PET-OMat-S (machine-learned potential) run on Ga5P2As3 (space group Cm), Si substituting for Ga (site 1 of 5), 1 in 15 finished: energy of substitution = 1.07 eV
DFT (LDA) run on ordered Cs0.5Rb0.5LaSi4 (space group No. 5) finished: heat of formation = -0.17 eV atom⁻¹
DFT-PBEsol run on In2AlP2As(010) (space group No. 8), 6.2 Å thick layer finished: valence band maximum below the vacuum level = 5.26 eV
HSE06@PBE run on indium monosulfide (space group No. 12), ultrathin sheet, number of layers: 3 finished: calculated min. direct gap = 2.552 eV [experimental value: bulk InS (orthorhombic, Pnnm): smallest direct gap = 2.58 eV (single crystal, 10 K, optical absorption)]
DFT (LDA) run on SnSi2Ge3 (space group P3m1), neutral Ge-on-Sn antisite, 24-atom cell, from the pure elements (remark: doubtful: it includes the strain energy of another functional's geometry) finished: formation energy = -0.21 eV
DFT-PBE run on ordered Sn0.2Si0.8 (space group No. 12) finished: calculated largest energy gap near the Fermi level = 0.201 eV
DFT-PBEsol run on cadmium stannate(010) (space group No. 55), 5.0 Å thick layer finished: E_vac − E_CBM = 4.80 eV
DFT-PBE run on Ta2NbC3(001) (space group No. 71), 9.4 Å thick layer (remark: doubtful: it includes the strain energy of another functional's geometry) finished: surface energy σ = 3.45 J/m2
DFT-PBEsol run on Sc3C2F(11-20) (space group No. 164), 8.3 Å thick layer finished: surface energy σ = 2.23 J/m2
DFT-PBEsol run on TlInS2-II (space group R-3m) finished: unit-cell parameter a = 3.838 Å, lattice parameter c = 21.92 Å, crystallographic density Dx = 6.829 g/cm^3, ⟨dNN⟩ = 2.764 Å, closest atom–atom distance = 2.641 Å [experimental value: a = 3.83, c = 22.23 Å (α-NaFeO2 type, 298 K)]
DFT (LDA) run on H-lanthanum borate(010) (space group No. 11), 5.1 Å thick layer finished: valence band maximum below the vacuum level = 6.74 eV
rVV10 run on SnCuO2 (space group No. 99) finished: mean atomic volume = 15.9 Å3/atom
DFT (LDA) run on Ag3Zn3CdSn (space group No. 25), Ga_Sn, 1 of 4 replaced finished: density of states N(E) averaged over approximately EF ± 0.4 eV = 0.279 states/eV per atom
DFT (r2SCAN) run on Cs3P2Br4Cl5 (space group No. 1) (remark: doubtful) finished: electron effective mass = 0.61 m₀
DFT-PBEsol run on V2MnCo(110) (space group No. 123), 4.0 Å thick layer finished: density of states N(E) averaged over approximately EF ± 0.2 eV = 0.963 states/eV per atom, largest on-site spin moment = 0.001 μ_B
MACE-MPA-0 (machine-learned potential) run on GaAl2N2As(100) (space group No. 4), 5.2 Å thick layer finished: surface energy σ = 0.45 J/m2